{"formula": "Rh3Y2Ge", "sg": "R-3m", "xc": "r²SCAN", "cell parameter a [angstrom]": 5.5703, "lattice parameter c [angstrom]": 11.826, "measured": "a = 5.552, c = 11.82 Å (X-ray diffraction)"}
{"formula": "Al-doped wurtzite Zn0.67Mg0.33O with Al on 8.33% of cation sites and charge-compensating vacancies on 4.17% of cation sites", "case": "stress-free, one quasi-random Zn26Mg16Al4O48 cell", "xc": "PBEsol", "remark": "not checked against measurements", "a-axis lattice constant [angstrom]": 3.236, "lattice constant c [angstrom]": 5.106}
{"formula": "zb-AlN:Mg,Si with Mg on 4.17% and Si on 4.17% of cation sites", "case": "stress-free, one quasi-random Al44Mg2Si2N48 cell", "xc": "LDA", "remark": "not checked against measurements", "a-axis lattice constant [angstrom]": 4.346}
{"formula": "layered hexagonal ZnO co-doped with 4.17 cat% Li and 4.17 cat% In, held flat", "case": "stress-free, one quasi-random Zn44Li2In2O48 cell", "xc": "r²SCAN", "remark": "not checked against measurements", "a-axis lattice constant [angstrom]": 3.430, "lattice constant c [angstrom]": 4.480}
{"formula": "zinc blende AlN with Be on 16.7% of the cation sites and Hf on 16.7% of the cation sites", "case": "stress-free, one quasi-random Al32Be8Hf8N48 cell", "xc": "LDA", "remark": "not checked against measurements", "a-axis lattice constant [angstrom]": 4.374}
{"formula": "ZrCuGa", "sg": "P63/mmc", "xc": "r²SCAN", "remark": "the lattice has imaginary phonons at 295 K in one or more functionals", "cell parameter a [angstrom]": 4.202, "lattice parameter c [angstrom]": 6.460}
{"formula": "layered hexagonal GaN co-doped with 16.7 cat% Ca and 16.7 cat% Ti, held flat", "case": "stress-free, one quasi-random Ga32Ca8Ti8N48 cell", "xc": "PBEsol", "remark": "not checked against measurements", "a-axis lattice constant [angstrom]": 3.453, "lattice constant c [angstrom]": 4.599}
{"formula": "InTe (indium(II) telluride)", "sg": "Fm-3m", "xc": "r²SCAN", "remark": "without dispersion, so weakly bound layers or chains may lie too far apart", "cell parameter a [angstrom]": 6.233, "measured": "a = 6.177 Å (298 K)"}
{"formula": "polar orthorhombic ZrO2 (space group Pca2_1) with 3.12% of the cations replaced by Y and 3.12% by Nb", "case": "stress-free, one quasi-random Zr30YNbO64 cell", "xc": "r²SCAN", "remark": "not checked against measurements", "a-axis lattice constant [angstrom]": 5.291, "unit-cell edge b [angstrom]": 5.076, "lattice constant c [angstrom]": 5.102}
{"formula": "AlN (wurtzite), Ca content 8.33% and Hf content 8.33% of cation sites", "case": "(0001) film at -3% biaxial strain, one quasi-random Al40Ca4Hf4N48 cell", "xc": "r²SCAN", "remark": "not checked against measurements", "a-axis lattice constant [angstrom]": 3.111, "lattice constant c [angstrom]": 5.166}
{"formula": "rocksalt MgO with 2 Mg replaced by Be in a supercell of 16 formula units", "case": "one quasi-random cell, (001) film at +2% biaxial strain, space group P1, pseudocubic axes a ≤ b", "xc": "r2SCAN+rVV10", "remark": "not checked against measurements", "a-axis lattice constant [angstrom]": 4.247, "cell parameter along the b axis [angstrom]": 4.263, "lattice parameter c [angstrom]": 4.113, "cell volume per formula unit [Å^3]": 18.61, "maximum deviation from 90° of the angles between lattice vectors [°]": 0.6}
{"formula": "Lu-doped rocksalt Ga0.75Sc0.25N with 2.08% of the cation sites substituted", "case": "stress-free, one quasi-random Ga35Sc12LuN48 cell", "xc": "r2SCAN+rVV10", "remark": "not checked against measurements", "a-axis lattice constant [angstrom]": 4.303}
{"formula": "rutile TiO2 with 2 Er for Ti and 1 O vacancy in 12 formula units", "case": "lowest arrangement found, stress-free, space group Pm, the ideal rutile cell's axes a ≤ b", "xc": "r2SCAN+rVV10", "remark": "not checked against measurements; the rutile cell can't hold a distortion that may lower it; its symmetry isn't settled", "a-axis lattice constant [angstrom]": 4.676, "cell parameter along the b axis [angstrom]": 4.676, "lattice parameter c [angstrom]": 3.072, "cell volume per formula unit [Å^3]": 33.51, "maximum deviation from 90° of the angles between lattice vectors [°]": 3.9}
{"formula": "YPtP", "sg": "P-6m2", "xc": "RPBE", "cell parameter a [angstrom]": 4.146, "lattice parameter c [angstrom]": 3.954}
{"formula": "(111) superlattice composed of the perovskites SrTiO3 and SrSnO3", "case": "2 and 2 cation planes in turn, stress-free, space group Pc, pseudocubic axes a ≤ b ≤ c", "xc": "r2SCAN+rVV10", "remark": "not checked against measurements", "a-axis lattice constant [angstrom]": 3.957, "cell parameter along the b axis [angstrom]": 3.972, "lattice parameter c [angstrom]": 3.972, "cell volume per formula unit [Å^3]": 62.44, "avg. ∠M–X–M (X = anion linking MX₆ octahedra) [°]": 164.5, "maximum deviation from 90° of the angles between lattice vectors [°]": 0.3}
{"formula": "alpha-AlLuB4", "case": "axes c < a < b", "xc": "r²SCAN", "cell parameter a [angstrom]": 5.884, "unit-cell edge length b [angstrom]": 11.402, "lattice parameter c [angstrom]": 3.493, "measured": "a = 5.906, b = 11.44, c = 3.48 Å (diffraction, on the paper's own axes)"}